Calculated properties

With GGA-PBEsol, we obtain for CrMn$_8$ (I4/mmm) a DOS near E$_F$ (about ±0.2 eV) of 1.782 states/eV per atom, a spin polarization around the Fermi energy of 31.49 % and a largest atomic spin magnetic moment of 0.974 Bohr magnetons.

Calculations on 3R-MoSe2 (R3m) with GFN1-xTB (tight binding) (remark: doubtful: it relaxed to a cell whose proportions differ from the given one's by over 8%) yield an atomic volume of 20.2 Å³ per atom.

With vdW-DF2, we obtain for CdClI (C2/m) (remark: doubtful) a directionally averaged hole effective mass (harmonic mean) of 1.009 mₑ.

Calculations on F$_4$Tl$_2$Zn (I4/mmm) with BLYP yield a CBM effective mass of 0.52 mₑ.

With GGA-PBEsol, we obtain for Cd2Zn2SSe3 (P3m1) a directionally averaged hole effective mass (harmonic mean) of 0.266 mₑ, a Hill-averaged shear modulus G$_H$ of 20.13 GPa, an E$_{VRH}$ of 54.29 GPa, a c$_{11}$ of 85.98 GPa and a c$_{12}$ of 46.55 GPa.

With HSE, we obtain for Ga$_2$Pt$_4$ScTa (P$\bar{6}$m2) (pressure: 6 GPa) an atomic volume of 16.1 Å³ per atom.

Calculations on Ti2TaNbCo4Al4 (Cm) with GGA-PBEsol yield a calculated energy gap of 0.00 eV.

With HSE, we obtain for BaSSrTe (R3m) a calculated energy gap of 2.36 eV.

With GGA-PBEsol, we obtain for half-Heusler ErNiSb (F-43m) an atomic volume of 20.4 Å³ per atom. Experimentally, it has a volume of 20.55 Å³/atom (diffraction).

Calculations on CdGaAlSe2TeS (P1) (on the lattice of MgGaAlSe2TeS) with TPSSh yield a calculated energy gap of 2.27 eV.

With BLYP, we obtain for Cd$_6$SSe$_6$Sn$_2$Te (Imm2) (in the Sn$_2$Ge$_6$Se$_6$TeS lattice) a DOS near E$_F$ (about ±0.4 eV) of 0.150 states/eV per atom.

Calculations on BiSbSc$_2$Se$_6$ (Cm) with r2SCAN+D3(BJ) yield an atomic volume of 25.9 Å³ per atom.

Calculations on stannite CdCu$_2$GeSe$_4$ (I$\bar{4}$2m) (biaxial ε$_∥$ = -4.5%, (100) plane) with r2SCAN0 yield a calculated energy gap of 1.68 eV. As measured, unstrained CdCu2GeSe4 (tetragonal stannite, I-42m) has a band gap of 1.2 eV (single crystal, 300 K, optical absorption).

With GGA-PBEsol, we obtain for Cu$_2$NbTi$_3$ (P4/mmm) (biaxial ε$_∥$ = +2.4%, (100) plane) a c of 9.186 Å, a theoretical density of 6.777 g/cc, an average nearest-neighbor distance of 2.669 Å, a shortest Ti nearest-neighbour distance of 2.647 Å, a maximum distance from Ti to its first-shell neighbors of 3.258 Å and an out-of-plane strain ε$_⊥$ for the (100) orientation of -5.057 %.

With HSE, we obtain for CdHgSeTe$_4$Zn$_3$ (Pm) (-1.5% axial strain in the [010] direction) a calculated energy gap of 0.76 eV.

With AM05, we obtain for Mo$_4$Ta$_5$W (P4/mmm) (remark: doubtful: it includes the strain energy of another functional's geometry) a formation energy from the elements of -0.16 eV/atom.